First-principles data

With hybrid DFT (HSE06), we obtain for Cd substituting for Al in YPd2Al3 (P6/mmm) (1 in 18) a substitution energy E_sub of 1.08 eV. With hybrid DFT (HSE06), we obtain for a N_C× center in CHf₄N₃ (P4/mmm) (32-atom host supercell, chemical potentials taken from the elemental phases) (remark: doubtful: it includes the strain energy of another functional's geometry) an E_f of -1.22 eV. Calculations on a (101)-oriented surface of SrGaAlSe₄ (strontium gallium aluminum selenide) (P4/nbm) (9.6 Å thick film) with HSE12 yield an EA of 3.30 eV. With DFT (PBEsol), we obtain for a (100)-oriented surface of LaY₄As₅ (lanthanum yttrium arsenide) (C2/m) (11.9 Å thick film) a work function Φ of 3.94 eV. Calculations on an Al_Hf× center (next to 3 Al, 12 Mn and 1 Nb) in intermetallic Hf₂NbMn₈Al (P3m1) (36-atom supercell) with DFT (r2SCAN) (remark: doubtful) yield a density of states within about 0.4 eV of the Fermi energy of 0.877 states/eV per atom, a spin polarisation of the electronic states near the Fermi level of 9.06 %, a net spin magnetic moment per cell of 10.84 μB and a highest spin moment of any atom of 2.599 μB. With r2SCAN+rVV10, we obtain for a Mg_Te center (6-fold site) in O₉Te₄ (R3̄) (1 out of 8) a substitution energy E_sub of 2.60 eV. With PET-MAD-S 1.6 (machine-learned potential), we obtain for intermetallic In₂CuAu₃Sn₃ (P3m1) a lowest q = 0 optical phonon frequency ν_opt (minus sign if imaginary) of 13.35 cm⁻¹. With DFT (r2SCAN), we obtain for a neutral Zr-on-Al antisite (site 1 of 2) in PbAl2ZrO6 (R3) (70-atom cell) a mean radial shift ⟨Δr⟩ of the defect's first neighbours (negative if inward) of 0.156 Å and a max. displacement of host atoms of 0.200 Å. Calculations on intermetallic SrMg₆Zn₄ (P6̄m2) with optB88-vdW yield a density of states within about 0.4 eV of the Fermi energy of 0.375 states/eV per atom. With PBE0@PBE, we obtain for a sheet of Ga2TeSe (P3m1) (2 layers) (remark: doubtful) an ionization potential (IP) of 5.55 eV. With HISS, we obtain for a (010)-oriented surface of ZnSnO₃ (zinc tin oxide) (Pnc2) (11.7 Å thick film) a calculated minimum direct band gap of 3.413 eV. Measurements on bulk ZnSnO3 (R-3) find a band gap of 3.7 eV (powder, optical absorption). With DFT (r2SCAN), we obtain for an Ir_Zn× center in intermetallic YIrZn₄ (F4̄3m) (24-atom host supercell, chemical potentials taken from the elemental phases) an E_f of 0.98 eV. With r2SCAN+D3(BJ), we obtain for the (11-20) surface of BaGaGeH (P3m1) (4.3 Å film) an EA of 2.90 eV. Calculations on a (111) film of Ti6Al2C (about 14 Å thick (on the ordered crystal's own axes), with Cd for the outermost Al) with DFT (r2SCAN) (remark: doubtful) yield a work function Φ of 4.26 eV. Calculations on a (110)-oriented surface of intermetallic VIrCoAl (F4̄3m) (4.2 Å thick film) with DFT (PBEsol) yield a work function Φ of 4.83 eV. With hybrid DFT (HSE06), we obtain for a (010)-oriented surface of Ti₂WCo₃Ge₃ (titanium tungsten cobalt germanide) (Amm2) (10.5 Å thick film) (remark: doubtful: it includes the strain energy of another functional's geometry) a surface energy γ of 1.86 J/m^2. With r2SCAN-L, we obtain for a (100)-oriented surface of intermetallic Ag₂GaAl₆ (C2/m) (16.9 Å thick film) a density of states within about 0.2 eV of the Fermi energy of 0.444 states/eV per atom. Calculations on a Sc_Cu center in L12 Cu₃Pt (1 out of 24) with hybrid DFT (HSE06) yield a density of states within about 0.4 eV of the Fermi energy of 0.205 states/eV per atom. With DFT (PBEsol), we obtain for the (10-10) surface of Sr2Ni3 (P-3m1) (14.0 Å film) a surface energy γ of 1.21 J/m^2. With r2SCAN+SOC, we obtain for the (001) surface of Nb3WMo8 (Immm) (9.5 Å film) a work function Φ of 4.07 eV. Calculations on intermetallic Zr₅Ru₄Cu (P4/mmm) with MACE-MPA-0 (machine-learned potential) (remark: without LO-TO splitting) yield a highest-frequency Γ mode without LO–TO splitting of 236 cm⁻¹. Calculations on a (110)-oriented surface of K₂LiInAs₂ (potassium lithium indium arsenide) (Cmce) (9.9 Å thick film) with DFT (r2SCAN) yield an EA of 2.56 eV. With DFT (r2SCAN), we obtain for a Vac_Ni× center in Ni₆Zn₂C (nickel zinc carbide) (Fm3̄m) (36-atom supercell) a density of states within about 0.4 eV of the Fermi energy of 0.426 states/eV per atom. Calculations on intermetallic YCu₃Al₂ (P6/mmm) with DFT-LDA yield a density of states within about 0.4 eV of the Fermi energy of 0.468 states/eV per atom.